{"formula": "orthorhombic ordered Sn₀.₅Si₀.₅O₂", "sg": "Cmmm", "xc": "MACE-MPA-0 (machine-learned potential)", "lowest optical phonon frequency at Γ (imaginary shown as negative) [1/cm]": 145.3}
{"formula": "cubic perovskite CsHgF3", "sg": "Pm-3m", "xc": "DFT (PBE)", "volume [Å3/atom]": 20, "observed": "volume 19.09 Å³/atom (diffraction)"}
{"formula": "tetragonal TiTa₄Ru₅", "sg": "P4/mmm", "xc": "PET-OMAD-S (machine-learned potential)", "formation energy from the elements [eV/atom]": -0.4}
{"formula": "rhombohedral DyGaO₃", "sg": "R3c", "xc": "MACE-MPA-0 (machine-learned potential)", "formation energy from the elements [eV/atom]": -2.8}
{"formula": "HfMo₂Se₅Te", "case": "2D form", "xc": "DFT (PBEsol)", "calculated band gap [eV]": 0.0}
{"formula": "cubic LaTiO₃", "sg": "Pm3̄m", "case": "+2.4% biaxial strain in the (001) plane", "xc": "DFT (r2SCAN)", "volume [Å3/atom]": 13, "observed": "unstrained LaTiO3 (Pm-3m): volume 12.05 Å³/atom (diffraction)"}
{"formula": "rhombohedral BiFeO3", "sg": "R3c", "case": "at 5 GPa", "xc": "SevenNet-l3i5 (machine-learned potential)", "volume [Å3/atom]": 12, "observed": "BiFeO3 (R3c) at ambient pressure: volume 12.40 Å³/atom (10 K, diffraction)"}
{"formula": "trigonal TiSn₃S₄Se₄", "sg": "P3m1", "case": "+0.75% biaxial strain in the (0001) plane", "xc": "PBE+D3(BJ)", "strain energy [meV per atom]": 1.020, "average in-plane stress (tensile positive) [GPa]": 0.989}
{"formula": "SbVSe₄", "case": "2D form, +0.8% uniaxial strain in its plane, at right angles to a shortest lattice vector", "xc": "HSEsol", "total magnetic moment per atom [μ_B/atom]": 0.3}
{"formula": "monoclinic ordered CoGe₀.₅Si₀.₅", "sg": "P2₁", "case": "+5.4% shear strain between [010] and [100]", "xc": "PW91", "strain energy [meV per atom]": 10.58, "shearing stress (τ) [GPa]": 5.336}
{"formula": "GaAlO3", "sg": "R32", "case": "R32 order with 29% unlike pairs", "xc": "DFT (PBEsol)", "formation energy from the elements [eV/atom]": -2.5}
{"formula": "orthorhombic Sr₂CuO₃", "sg": "Immm", "case": "+0.75% uniaxial strain along [010]", "xc": "DFT (PBE)", "volume [Å3/atom]": 15, "observed": "unstrained Sr2CuO3 (Immm): volume 14.54 Å³/atom (diffraction)"}
{"formula": "Li3BiS3", "sg": "R3c", "xc": "DFT-LDA", "remark": "doubtful: it includes the strain energy of another functional's geometry", "formation energy from the elements [eV/atom]": -1.1}
{"formula": "LiNiO2", "sg": "P4/mmm", "xc": "DFT (PBEsol)", "bulk modulus K [GPa]": 193}
{"formula": "cubic ZrIn₃N₄", "sg": "Pm3̄m", "xc": "MACE-MPA-0 (machine-learned potential)", "remark": "without LO-TO splitting", "top zone-centre optical mode [1/cm]": 387}
{"formula": "hexagonal Pt₂Ge", "sg": "P6₃/mmc", "xc": "DFT (PBEsol)", "density of states N(E) averaged over approximately E_F ± 0.2 eV [states/eV per atom]": 0.558}
{"formula": "TiS₂", "case": "2D form", "xc": "DFT (PBE)", "average two-dimensional elastic modulus E_2D [N/m]": 70.39}
{"formula": "BaCd2P2", "sg": "P-3m1", "xc": "DFT (PBE)", "volume [Å3/atom]": 26}
{"formula": "HSnPO3", "case": "sheet", "xc": "HSEsol", "calculated band gap [eV]": 5.1}
{"formula": "VMoN2", "sg": "R-3m", "case": "on the lattice of TaMoN2", "xc": "rev-vdW-DF2", "density of states N(E) averaged over approximately E_F ± 0.2 eV [states/eV per atom]": 0.996, "mean magnitude of the group velocity on the Fermi surface [10⁵ m/s]": 2.792, "degree of spin polarisation around E_F [%]": 44.58, "max. atomic spin moment m_s [Bohr magnetons]": 1.407}
{"formula": "CdZnO2", "sg": "P-6m2", "case": "on the lattice of MgZnO2", "xc": "DFT (PBE)", "average nearest-neighbor distance ⟨d_NN⟩ [Å]": 2.025, "average distance from the Cd site to its 5 nearest neighbors [Å]": 2.085}
{"formula": "hexagonal Zr₅AgSn₃", "sg": "P6₃/mcm", "xc": "SevenNet-l3i5 (machine-learned potential)", "volume [Å3/atom]": 22}
{"formula": "tetragonal HgCuSTe", "sg": "P4̄m2", "xc": "DFT (PBE)", "formation energy from the elements [eV/atom]": -0.1}
{"formula": "hexagonal Ni₆AuHg", "sg": "P6̄m2", "xc": "PET-OMat-S (machine-learned potential)", "Voigt–Reuss–Hill shear modulus [GPa]": 43.65, "VRH Young's modulus [GPa]": 120.5, "elastic tensor component C11 [GPa]": 222.1, "elastic tensor component C12 [GPa]": 146.4, "elastic tensor component C13 [GPa]": 125.6, "elastic tensor component C33 [GPa]": 273.1}
{"formula": "trigonal Hg₂Zn₂S₃Se", "sg": "P3m1", "xc": "DFT-LDA", "lowest optical phonon frequency at Γ (imaginary shown as negative) [1/cm]": 19.92}
{"formula": "tetragonal LaAgSb₂", "sg": "P4/nmm", "case": "+2.4% biaxial strain in the (100) plane", "xc": "DFT (r2SCAN)", "density of states N(E) averaged over approximately E_F ± 0.2 eV [states/eV per atom]": 0.189, "average in-plane stress (tensile positive) [GPa]": 2.450}
{"formula": "tetragonal Ba₄PbSn₅O₁₅", "sg": "P4/mmm", "xc": "DFT (r2SCAN)", "unit-cell edge length a [Å]": 4.125, "unit cell dimension c [Å]": 20.62, "density [g/cm³]": 7.526, "average nearest-neighbor distance ⟨d_NN⟩ [Å]": 2.229, "shortest Ba–X distance (X in the first shell) [Å]": 2.917, "longest Ba bond length in the first coordination shell [Å]": 2.926}
{"formula": "monoclinic CoAgSb₄", "sg": "P2₁/c", "xc": "vdW-DF-cx", "volume [Å3/atom]": 23}
{"formula": "CaMn3V4O12", "sg": "Cm", "xc": "DFT (r2SCAN)", "total magnetic moment per atom [μ_B/atom]": 0.9}
{"formula": "rock-salt LiCl", "sg": "Fm3̄m", "case": "+3% biaxial strain in the (110) plane", "xc": "MACE-MPA-0 (machine-learned potential)", "volume [Å3/atom]": 18, "observed": "unstrained LiCl (Fm-3m): volume 17.00 Å³/atom (diffraction)"}
{"formula": "orthorhombic Ca₃MgF₈", "sg": "Cmmm", "xc": "DFT (PBE)", "volume [Å3/atom]": 13}
{"formula": "orthorhombic Sc₃CoC₄", "sg": "Immm", "xc": "DFT (r2SCAN)", "longest Sc bond length in the first coordination shell [Å]": 2.379}